| crystal | symmetry | system | method | remark | result | experimental value |
|---|---|---|---|---|---|---|
| Tl₂Ga₃P₃S₃ | Pm | - | HSE | - | E_f -0.3 eV/atom | - |
| AgCuZnSiSe₄ | I4̄ | - | HSE03+SOC | - | computed band gap 1.2 eV | - |
| MgAs₂ | Pna2₁ | - | r²SCAN | - | mean electronic dielectric constant ε_∞ 7.824; n_avg (long-wavelength limit, mean over directions) 2.797 | - |
| MgTi₄AlC₂ | P6̄m2 | - | GGA-PBEsol | - | lowest zone-center optical phonon frequency (negative if imaginary) 69.53 cm-1 | - |
| InTeS | Cmcm | at 4.5 GPa | HISS | without LO-TO splitting | highest-frequency Γ mode without LO–TO splitting 277 cm-1 | - |
| AgSn2 | I4/mcm | - | PET-OMat-S (machine-learned potential) | - | frequency of the highest optical mode at Γ in the computed cell 148.9 cm-1 | - |
| Ti₃Ru₂In₃ | P6̄2m | - | HSE | - | average volume per atom 17 Å³ per atom | - |
| kesterite CuAgZnSnS₄ | - | - | M05-2X | - | computed band gap 3.7 eV | CuAgZnSnS4 (I-4): band gap = 1.57 eV (film, reflectance) |
| kesterite Cu2ZnGeS4 | I-4 | +3% biaxial strain in the (110) plane, other dimensions held | PBE0-1/3 | - | computed minimum direct energy gap 3.179 eV | unstrained Cu2ZnGeS4 (kesterite, I-4): band gap = 1.85 eV (direct) |
| KLiSe | P4/nmm | at 4.5 gigapascals | PBE0@PBE | - | computed band gap 4.9 eV | - |
| Zn₄S₂SeTe | P4̄m2 | - | GGA-PBEsol | - | E_f -0.6 eV/atom | - |
| Li2Pb2S3 | C2/m | - | DFT-LDA | doubtful: it relaxed to a cell whose proportions differ from the given one's by over 8% | lowest zone-center optical phonon frequency (negative if imaginary) 55.29 cm-1 | - |
| HfTiNb₈ | Cmmm | - | GGA-PBEsol | - | average volume per atom 18 Å³ per atom | - |
| Zn4SSe2Te | Amm2 | - | DFT-LDA | - | average volume per atom 22 Å³ per atom | - |
| TiZrGe | P4/nmm | on the lattice of TiVGe | r2SCAN+rVV10 | doubtful: the average over energy may be far from the value at the Fermi level itself, and can even change the other way | electronic DOS in a window of about ±0.2 eV centered on the Fermi energy 0.528 states/eV per atom | - |
| In7SnPb | P312 | - | GGA-PBEsol | - | average volume per atom 26 Å³ per atom | - |
| GaAsS₃Se | P1 | - | GGA-PBEsol | - | polycrystalline transverse sound velocity 1.870 km/s; Debye temperature from elastic constants 213.9 K | - |
| CdGaAsTe | R3m | - | MACE-MPA-0 (machine-learned potential) | - | E_f -0.3 eV/atom | - |
| Pd₃AuZn₄ | P4/mmm | - | MS-B86bl | - | electronic DOS in a window of about ±0.2 eV centered on the Fermi energy 0.240 states/eV per atom | - |
| In₃GaAlN₅ | R3m | - | GGA-PBEsol | - | lowest zone-center optical phonon frequency (negative if imaginary) 55.93 cm-1 | - |
| In₅AlAs₂Sb₄ | P3m1 | biaxially strained by +2% in the (0001) plane, cell otherwise fixed | MACE-MPA-0 (machine-learned potential) | without LO-TO splitting | highest-frequency Γ mode without LO–TO splitting 291 cm-1 | - |
| Pb₃Sn₂Se₂Te₃ | R3m | - | optB88-vdW | - | computed minimum direct energy gap 0.230 eV | - |
| Zr4AlSiN2 | P-6m2 | - | PET-MAD-S 1.6 (machine-learned potential) | - | G_VRH 92.04 GPa; Young's modulus (Voigt–Reuss–Hill average) 226.7 GPa; c11 245.9 GPa; c12 82.49 GPa; c13 95.42 GPa; c33 227.2 GPa | - |
| CoNiGeSi₃ | R3m | +1.6% [0001] uniaxial strain, lateral dimensions fixed | SevenNet-l3i5 (machine-learned potential) | - | elastic strain energy 2.057 meV atom⁻¹; σ_uniaxial (tensile > 0) 2.953 GPa | - |
| Cs₅H₃F₂ | C2/m | (001) biaxial strain, ε = +2.4% | GGA-PBEsol | without LO-TO splitting | highest-frequency Γ mode without LO–TO splitting 631 cm-1 | - |
| Al₃B₂Sb₅ | R3m | - | GGA-PBEsol | - | E_f 0.3 eV/atom | - |
| Mg₂SSe | P4̄m2 | +1.2% [001] uniaxial strain | GGA-PBEsol | - | elastic strain energy 0.275 meV atom⁻¹; σ_uniaxial (tensile > 0) 0.315 GPa | - |
| InGaP₂ | Cmmm | at 1.5 gigapascals | GGA-PBEsol | doubtful | mean electronic dielectric constant ε_∞ 10.10; n_avg (long-wavelength limit, mean over directions) 3.178 | - |
| YInSc₂Ga₂N₆ | Cm | - | HSE | - | polycrystalline transverse sound velocity 3.746 km/s; Debye temperature from elastic constants 535.9 K | - |
| BaZnIn₃ | I4̄m2 | - | OFR2 | - | electronic DOS in a window of about ±0.2 eV centered on the Fermi energy 0.367 states/eV per atom | - |
| SrCaMo₂O₈ | I4̄ | - | DD-PBE0 | - | computed band gap 6.1 eV | - |
| CdHgSSe | Pmm2 | - | HSE | - | computed minimum direct energy gap 0.859 eV | - |